According to evGW0, In2O3 [Pbcn] has a calculated electronic band gap of 2.8 eV. As measured, In2O3 (Ia-3) has a band gap of 2.8 eV (indirect).
At the r²SCAN+rVV10 level, Ho2Se3 [Fddd] (remark: 4f levels left out) shows a calculated electronic band gap of 1.6 eV.
According to r²SCANh, LaPdO3 [Pnma] has a calculated electronic band gap of 0.0 eV.
According to evGW0, In2AlAsSe3 [Cm] has a calculated electronic band gap of 1.8 eV.
At the HSE06 level, Be7HgSi8As4P12 [P1] shows a calculated electronic band gap of 1.4 eV.
According to r²SCAN, CoIr [Pmma] has a calculated electronic band gap of 0.0 eV.
At the QSGW level, rocksaline MgMoN2 shows a calculated electronic band gap of 1.4 eV.
According to DD-RSH-CAM with spin-orbit coupling, BaZnS2 [Pnma] has a calculated electronic band gap of 3.5 eV.
According to HSE06, Mg(BF4)F [C2/c] has a calculated electronic band gap of 9.9 eV.
According to HSE06, KSbSe2 [P-1] has a calculated electronic band gap of 2.1 eV.
At the r²SCANh level, Sc17GaIr6O36 [P1] shows a calculated electronic band gap of 3.5 eV.
At the HSE06 level, BaMnAsF [P4/nmm] shows a calculated electronic band gap of 1.9 eV.
According to r²SCAN+rVV10, MnSbSe4 [P2/m] has a calculated electronic band gap of 0.0 eV.
According to DD-r²SCANH with spin-orbit coupling, Ge2SiSe6 [Ibam] has a calculated electronic band gap of 2.0 eV.
At the HSE06 level, MgSiAsP [I2_12_12_1] shows a calculated electronic band gap of 1.9 eV.
According to an optimally tuned hybrid with spin-orbit coupling, SbAs3Se6 [P2_1/m] has a calculated electronic band gap of 0.8 eV.
At the an optimally tuned hybrid level, MgCrO4 [Cmcm] shows a calculated electronic band gap of 4.6 eV.
At the HSE06 level, BaSr2Sn3O9 [C2] shows a calculated electronic band gap of 3.2 eV.
According to DD-r²SCANH with spin-orbit coupling, Ba5Ge2N6 [C2/c] has a calculated electronic band gap of 2.6 eV.
At the GW (G₀W₀@r²SCAN) level, MgTiN2 [R-3m] (start: r²SCAN) shows a calculated electronic band gap of 1.3 eV.
At the HSE06 level, InSbSe [C2/m] shows a calculated electronic band gap of 0.0 eV.
According to HSE06, Na8Si7O18 [R-3m] has a calculated electronic band gap of 6.5 eV.
According to DD-RSH-CAM with spin-orbit coupling, ferroelectric LiTaO3 [R3c] has a calculated electronic band gap of 6.5 eV. As measured, it has a band gap of 4.53 eV (powder, diffuse reflectance).
At the r²SCAN+rVV10 level, BiIn2Te3 [Immm] shows a calculated electronic band gap of 0.0 eV.